First-principles data

CrPd4, (001) slab, slab thickness of about 8 Å
functional: DFT-HSE06
remark: not the ground state
computed energy band gap: 0.0 eV

tetragonal In8RhSc2 (P4/mmm, No. 123), neutral vacant In site (site 2 of 3), 33 atoms per supercell
functional: rev-vdW-DF2
N(E) within ~0.4 eV of E_F: 0.428 states/eV per atom

monoclinic FeSb5Zr10 (C2, No. 5)
functional: optPBE-vdW
N(E) within ~0.4 eV of E_F: 0.860 states/eV per atom
spin polarisation near the Fermi level: 0.76 %
highest spin moment of any atom: 1.497 Bohr magnetons

tetragonal Co3FeIr4 (I4/mmm, No. 139), neutral Ir on the Co site (next to 4 Fe and 8 Ir), 32 atoms per supercell
functional: DFT-HSE06
N(E) within ~0.4 eV of E_F: 0.543 states/eV per atom
spin polarisation near the Fermi level: 12.28 %
net spin magnetization integrated over the cell: 44.27 Bohr magnetons
highest spin moment of any atom: 3.564 Bohr magnetons

cubic Laves phase Co2Ta
functional: DFT (LDA)
N(E) within ~0.4 eV of E_F: 1.518 states/eV per atom
spin polarisation near the Fermi level: -6.92 %
highest spin moment of any atom: 0.225 Bohr magnetons

monoclinic CdMgTe3Zn (Cm, No. 8)
functional: PET-OMat-S (machine-learned potential)
VRH shear modulus G: 15.16 GPa
Hill-averaged Young's modulus: 39.91 GPa
Poisson's ratio (Hill): 0.316
longitudinal acoustic velocity (polycrystalline average): 3.411 km s⁻¹
polycrystalline shear wave velocity: 1.768 km s⁻¹
θ_D from elastic constants: 183.0 K

orthorhombic S2SeZn3 (110) surface (Cmc21, No. 36), 7.6-Å-thick slab
functional: MACE-MPA-0 (machine-learned potential)
surface energy per unit area: 0.3 J/m2

Ag2InBSe4 (I-4), Ti substituting for In, 1 in 4
functional: DFT-HSE06
ΔE_sub: -1.2 eV

rhombohedral O3PbSn (11-20) surface (R-3c, No. 167), 11.6-Å-thick slab
functional: HISS
E_vac − E_VBM: 6.7 eV

orthorhombic GaLaOS2 (Pbcm, No. 57), P-on-O substitution, on 1 of 8 sublattice sites
functional: DFT-PBEsol
net spin magnetization integrated over the cell: 1 Bohr magnetons
highest spin moment of any atom: 0.260 Bohr magnetons

tetragonal Pd4Zn5Zr (110) surface (P4/mmm, No. 123), 6.5-Å-thick slab
functional: DFT-r2SCAN
mean NN distance: 2.602 angstrom
slab thickness d between the centres of the outermost atoms: 4.484 angstrom
shortest nearest-neighbor distance: 2.525 angstrom

tetragonal BaGaZn3 (100) surface (I4mm, No. 107), 9.0-Å-thick slab
functional: DFT-HSE06
computed energy band gap: 0.0 eV

cubic Al7Ni (Fm-3m, No. 225), Co-on-Ni substitution, on 1 of 4 sublattice sites
functional: DFT-r2SCAN
length of lattice vector a: 7.792 angstrom
mean distance between the dopant and its 12 nearest neighbours: 2.735 angstrom
volumetric strain based on volume per atom: -0.276 %

W3Al8 (C2/m), (100) surface, 8.9 Å film
functional: DFT-r2SCAN
vacuum work function: 4.2 eV

monoclinic B2F8Mg (C2/m, No. 12), neutral vacant F site (site 1 of 3), 33 atoms per supercell
functional: rVV10
computed maximum bandgap in the neighbourhood of the Fermi energy: 4.144 eV
computed HOMO-LUMO gap: 1.804 eV

W4AlSe8 (F-43m), (001) surface, 15.2 Å film
functional: HSE03
vacuum work function: 4.7 eV

Tl2PbHfS4 (C2/c), neutral Hf interstitial, 32-atom cell, from the pure elements
functional: DFT-r2SCAN
ΔE_f: 2.0 eV

monoclinic Al3Ga2Zn2 (100) surface (C2/m, No. 12), 22.8-Å-thick slab
functional: DFT-r2SCAN
surface energy per unit area: 0.8 J/m2

LaSc5Al4 (P4/mmm), (101) surface, 13.2 Å film
functional: r2SCAN+SOC
computed energy band gap: 0.0 eV

rhombohedral Cd2S2Se3Zn3 (11-20) surface (R3m, No. 160), 8.0-Å-thick slab
functional: HISS
E_vac − E_CBM: 3.6 eV

chalcopyrite AgGaS2 (I-42d, No. 122)
functional: revPBE0
computed maximum bandgap in the neighbourhood of the Fermi energy: 3.023 eV
computed HOMO-LUMO gap: 3.023 eV
measured: band gap = 2.7 eV (300 K, thermal gap)

CsClF (I4/mmm)
functional: HISS
computed smallest direct gap: 5.891 eV

tetragonal NaO2Tl (101) surface (I41/amd, No. 141), 8.5-Å-thick slab
functional: WC
E_vac − E_VBM: 4.6 eV

Mn (P63/mmc)
functional: PET-MAD-S 1.6 (machine-learned potential)
volume: 10 Å^3/atom
measured: Mn (I-43m): volume = 12.21 Å³/atom (298 K, diffraction)